First-principles data

hexagonal MnGa2 (P6/mmm, hexagonal) by DFT-r2SCAN => net spin moment 0.0 μ_B/atom
monoclinic MoTlOCl4 (C2, monoclinic) by optPBE-vdW => net spin moment 0.1 μ_B/atom
tetragonal Cs2CoClF5 (I4mm, tetragonal) by WC => net spin moment 0.1 μ_B/atom
tetragonal Sr2MnSnO6 (I4/m, tetragonal), (001) in-plane biaxial strain of +2.4% by DD-r2SCANH => net spin moment 0.3 μ_B/atom
FeGa2Se4 (I-42m) by DFT-r2SCAN => net spin moment 0.0 μ_B/atom
monoclinic CuBi2F8 (C2/m, monoclinic) by DFT-PBEsol => net spin moment 0.1 μ_B/atom
LiRuF6 (P312), +2.4% biaxial strain in the (0001) plane by DFT-PBEsol => net spin moment 0.4 μ_B/atom
triclinic CuWO4 by DFT-PBEsol (remark: not the ground state; doubtful: two programs disagree under PBEsol) => net spin moment 0.2 μ_B/atom
tetragonal TmAgSe2 (P-42_1m, tetragonal) by MGGAC => net spin moment 0.5 μ_B/atom
ErFe2Si2 (I4/mmm), +1% biaxial strain in the (001) plane by PBEsol+SOC => net spin moment 0.6 μ_B/atom
tetragonal MnFe7N2 (I4/mmm, tetragonal) by DFT-HSE06 => net spin moment 2.4 μ_B/atom
alpha′-CoFe by DFT-HSE06 => net spin moment 2.5 μ_B/atom; vs lab value: saturation moment per atom 2.4 μB (nearly complete atomic order)
rhombohedral NbAgCo3Ni (R3m, rhombohedral), (0001) in-plane biaxial strain of +0.75% by vdW-DF-cx => net spin moment 0.4 μ_B/atom
tetragonal LaTi2GaC (P4/mmm, tetragonal) by DFT-r2SCAN => net spin moment 0.3 μ_B/atom
L12 Fe3Ga (Pm-3m, cubic) by rSCAN => net spin moment 1.8 μ_B/atom
Heusler MnFe2Si, shear strain of +3.6% between the [110] and [001] directions by MS2 => net spin moment 0.8 μ_B/atom; vs lab value: unstrained MnFe2Si (Fm-3m): saturation moment per atom 0.575 μB (saturation magnetization)
tetragonal CaMo2O4 (I4_1/amd, tetragonal), +2.4% [100] uniaxial strain by LAK => net spin moment 0.0 μ_B/atom
monoclinic GdLaO2 (C2/m, monoclinic) by DFT-HSE06 => net spin moment 1.7 μ_B/atom
pyrochlore Lu2V2O7 (Fd-3m), at 3 GPa by DFT-r2SCAN => net spin moment 0.2 μ_B/atom; vs lab value: Lu2V2O7 (pyrochlore, Fd-3m) at ambient pressure: saturation moment per atom 0.169 μB (4.2 K)
monoclinic Ba2RuCdO6 (C2/m, monoclinic) by DFT-PBEsol => net spin moment 0.2 μ_B/atom
trigonal FeIr3Al2 (P-3m1, trigonal) by HISS => net spin moment 0.8 μ_B/atom
tetragonal Fe3Si (I4/mmm, tetragonal) by MVS => net spin moment 1.7 μ_B/atom; vs lab value: Fe3Si (D0_3 (AlFe3 type), Fm-3m): saturation moment per atom 1.21 μB (6.5 K)
Cd2MnS3 (P63mc) by DFT (LDA) (remark: not the ground state) => net spin moment 0.8 μ_B/atom
cubic MnFe2Al (Fm-3m, cubic), at the lattice parameters of MnFe2Ga by DFT-HSE06 => net spin moment 2.5 μ_B/atom; vs lab value: unstrained MnFe2Al (Fm-3m): saturation moment per atom 0.3425 μB (2 K, spontaneous magnetization)
tetragonal CrRh4 (I4/m, tetragonal), +1% [100] uniaxial strain, lateral dimensions fixed by r2SCAN+rVV10 => net spin moment 0.3 μ_B/atom
V2TiMoS8 (Pmm2) by r2SCAN+D3(BJ) => net spin moment 0.1 μ_B/atom
PtRhCu2 (Cmmm), on the lattice of PtAgCu2 by DFT-PBEsol => net spin moment 0.0 μ_B/atom
rhombohedral LaFeO3, (0001) in-plane biaxial strain of -1.2% by BEEF-vdW => net spin moment 0.7 μ_B/atom; vs lab value: unstrained LaFeO3 (orthorhombic perovskite, Pnma): saturation moment per atom 0.0088 μB (single crystal, in a saturating field, weak ferromagnetic moment of canted antiferromagnet)
trigonal RuSF (P3m1, trigonal) by DFT-r2SCAN => net spin moment 0.3 μ_B/atom
trigonal EuMn2Sb2 (P-3m1, trigonal) by HSE12s (remark: not the ground state) => net spin moment 3.4 μ_B/atom
monoclinic CoWMo6 (C2/m, monoclinic) by r2SCAN+rVV10 (remark: not the ground state) => net spin moment 0.3 μ_B/atom
cubic MoCr2Al (Fm-3m, cubic) by MS2 (remark: doubtful) => net spin moment 0.8 μ_B/atom